Simulation summary

Task: estimate the DFT-r2SCAN result for Zn2PCl (I-42d).
Answer: D_calc 3.74 g cm⁻³, decomposition energy ΔE_d (compound minus competing phases) 19 meV atom⁻¹ and cohesive energy 2.58 eV atom⁻¹

Q: What does PET-MAD give for the (010) surface of Ni6Ge3Sb (Pmc2_1)?
A: The non-dissociative H2 adsorption energy for structures optimised and evaluated with a machine-learning interatomic potential is -0.18 eV.

Task: estimate the DFT-r2SCAN result for the (10-13) surface of Ta3Fe4AlSb2 (P3m1) (without spin polarization) (remark: may be polar).
Answer: surface energy per unit area 2.51 J/m²

Task: estimate the r²SCAN+D4 result for Sb4Te (P-3m1).
Answer: B_0 35 GPa

Q: What does r²SCAN+rVV10 give for silver bismuth sulfide (R-3m)?
A: The D_calc is 7.23 g cm⁻³, the decomposition energy ΔE_d (compound minus competing phases) is -3 meV atom⁻¹ and the cohesive energy is 3.30 eV atom⁻¹.
As measured, AgBiS2 (matildite, P-3m1) has a density of 6.9 g/cm³ (specific gravity of mineral).

Task: estimate the HSE06 with spin-orbit coupling result for SnGe4Si3 (P-43m).
Answer: minimum direct gap minus fundamental gap from HSE06 with spin-orbit coupling 0.00 eV and HSE06 energy gap without minus with spin-orbit interaction 0.11 eV

Task: estimate the DFT-r2SCAN result for SrSnAs2 (R-3m).
Answer: D_calc 5.57 g cm⁻³, decomposition energy ΔE_d (compound minus competing phases) 182 meV atom⁻¹, cohesive energy 3.27 eV atom⁻¹ and density of states at the Fermi level 0.19 per eV per atom

Q: What does DFT-r2SCAN give for the (210) surface of TaNb (P4_2/mmc)?
A: The surface energy per unit area is 2.40 J/m².

Q: What does DFT-r2SCAN give for NaAl7ON7H (C2/m)?
A: The D_calc is 3.05 g cm⁻³, the decomposition energy ΔE_d (compound minus competing phases) is 48 meV atom⁻¹ and the cohesive energy is 5.40 eV atom⁻¹.

Q: What does DFT-r2SCAN give for the (11-22) surface of HfZr2 (P6/mmm)?
A: The surface energy per unit area is 1.91 J/m².

Task: estimate the HSE06 with spin-orbit coupling where it matters, at 300 K result for CuAl2AsSe2 (I-4m2).
Answer: HSE06 density-of-states hole mass m_dh 0.75 m0

Q: What does r²SCAN+rVV10 give for K2Ba2Te3 (I2_13)?
A: The shear modulus of elasticity is 15 GPa and the Young's modulus E is 37 GPa.

Task: estimate the DFT-r2SCAN result for La6PdGa2 (P-62m).
Answer: shear modulus of elasticity 16 GPa and Young's modulus E 44 GPa

Q: What does DFT-r2SCAN give for the (310) surface of Zr3AlGe2Si3 (Fdd2)?
A: The surface energy per unit area is 1.35 J/m².

Task: estimate the DFT-r2SCAN result for the (0001) surface of Ti4C3Sb (P6_3/mmc).
Answer: surface energy per unit area 0.86 J/m²

Q: What does r²SCAN+rVV10 give for KPtVO4 (C2/m)?
A: The volume is 16.0 Å^3/atom.

Task: estimate the DFT-r2SCAN result for Zr5In12Sn3 (I4/m).
Answer: formation energy from the elements -0.32 eV atom⁻¹

Q: What does DFT-r2SCAN give for the (11-20) surface of YZrRe3Os (P6_3mc)?
A: The E_vac − E_F is 4.04 eV.

Task: estimate the DFT-r2SCAN result for the (111) surface of CoAlF6 (Fm-3m) (remark: may be polar).
Answer: surface energy per unit area 0.77 J/m²

Task: estimate the DFT-HSE06 result for MnHfO3 (R-3).
Answer: calculated E_g 4.76 eV

Q: What does DFT-r2SCAN give for Ag2O (Fd-3m)?
A: The volume is 35.3 Å^3/atom.
Experimentally, Ag2O (Pn-3m) has a volume of 17.50 Å³/atom (diffraction).

Q: What does r²SCAN+rVV10 give for Cs2GeSe3 (Cmce)?
A: The calculated E_g is 1.91 eV.

Q: What does DFT-r2SCAN give for the (010) surface of La2IrTa3O12 (P-1)?
A: The surface energy per unit area is 0.87 J/m².

Q: What does DFT-r2SCAN give for the (001) surface of Pr2Ti2O5S2 (I4/mmm) (remark: 4f levels left out)?
A: The ionization potential is 6.65 eV.